SCAN predicts that ScAl3O6 (Cm) has a calculated electronic band gap of 4.89 eV. r²SCAN+rVV10 gives a sheet of Hf2ZrS6 (R-3) (1 layer) a calculated electronic band gap of 1.49 eV. PW91 predicts that the hexagonal-diamond Ge(11-20) surface (H-terminated 8.0 Å slab) has a calculated electronic band gap of 1.31 eV. r²SCAN gives tetragonal ZrSiS (#129) a calculated electronic band gap of 0.00 eV. Experiment gives it a band gap of 0 eV (tetragonal layered, metallic, no gap). HSE06@PBE predicts that orthorhombic MgCd2ZnO4 (#38) has a calculated electronic band gap of 2.05 eV. HSE06@PBE gives SrCdF4 (R-3m) a calculated electronic band gap of 6.25 eV. LDA predicts that the B20-type MnGe(001) surface (7.0 Å thick layer) has a calculated electronic band gap of 0.00 eV. As measured, bulk MnGe (P213) has a band gap of 0 eV (a metal, no gap). PBE+D3(BJ) gives a sheet of Sb2Se3 (Pnma) (4 layers) a calculated electronic band gap of 0.78 eV. Experimentally, bulk Sb2Se3 (Pnma) has a band gap of 1.18 eV (298 K). GGA-PBEsol gives the orthorhombic Ga3PAs2(010) surface (#44) (17.8 Å thick layer) a calculated electronic band gap of 0.82 eV. GGA-PBEsol predicts that the (10-10) surface of HfRe2 (P63/mmc) (4.5 Å film) has a calculated electronic band gap of 0.00 eV. Experimentally, bulk HfRe2 (C14, P63/mmc) has a band gap of 0 eV (a metal, no gap). LDA gives the (0001) surface of Li3Al2 (R-3m) (9.4 Å film) a calculated electronic band gap of 0.00 eV. HSE predicts that LuScSiGeO7 (P1) has a calculated electronic band gap of 6.42 eV.